cubic barium fluoride was studied in DFT (PBEsol) (remark: without LO-TO splitting), where its highest optical phonon frequency at Γ equals 245 cm-1. Measurements on it find a highest zone-centre phonon of 240.9 cm⁻¹ (fluorite, single crystal, 300 K, Raman spectroscopy).

InAuAgSn (P3m1) was studied in DFT (PBEsol), where its density of states within about 0.2 eV of the Fermi energy equals 0.327 states/eV per atom, its average band velocity magnitude at E<sub>F</sub> equals 10.58 10⁵ m/s, its intraband plasma frequency ω<sub>p</sub> (isotropic average) equals 7.041 eV, its in-plane Drude plasma frequency equals 7.508 eV, its ω<sub>p</sub> ∥ c equals 6.000 eV and its ρ × λ (directional average) equals 11.36 10⁻¹⁶ Ω m².

Li<sub>2</sub>PdO<sub>2</sub> (Immm) (uniaxial ε_[010] = -2.25%, ε<sub>⊥</sub> = 0) was studied in DFT (PBEsol), where its strain energy equals 2.585 meV atom⁻¹ and its σ<sub>uniaxial</sub> (tensile > 0) equals -3.584 GPa.

GaBPSb (P3m1) (uniaxial [0001] strain of -3%) was studied in DFT (PBEsol), where its cell volume per atom equals 18.5 Å³/atom.

Within MACE-MPA-0 (machine-learned potential), AlBN<sub>2</sub> (P-4m2) is found to have a formation energy from the elements of -1.06 eV/atom.

Within DFT-LDA, rock-salt yttrium monosulfide is found to have a cell volume per atom of 19.9 Å³/atom. In the lab, YS (Fm-3m) shows a volume of 20.65 Å³/atom (diffraction).

Within PET-OMAD-S (machine-learned potential), rhombohedral KNbO3 (R3m) is found to have a mean phonon thermal conductivity κ<sub>ph</sub> at a temperature of 300 K of 8.723 W m-1 K-1, an in-plane (⊥ c) lattice thermal conductivity at 300 K of 8.727 W m-1 K-1, a c-axis lattice thermal conductivity at 300 K of 8.714 W m-1 K-1 and an isotropic average of the lattice thermal conductivity tensor at 300 K in the absence of isotopic disorder of 8.770 W m-1 K-1. In the lab, KNbO3 (orthorhombic, Amm2) shows a thermal conductivity of 4 W/(m K).

B2 MgAu (Pm-3m) (uniaxial [001] strain of -2.4%) was studied in r2SCAN meta-GGA, where its density of states within about 0.2 eV of the Fermi energy equals 0.263 states/eV per atom, its average band velocity magnitude at E<sub>F</sub> equals 13.73 10⁵ m/s, its intraband plasma frequency ω<sub>p</sub> (isotropic average) equals 9.009 eV, its in-plane Drude plasma frequency equals 9.031 eV, its ω<sub>p</sub> ∥ c equals 8.964 eV and its ρ × λ (directional average) equals 8.766 10⁻¹⁶ Ω m².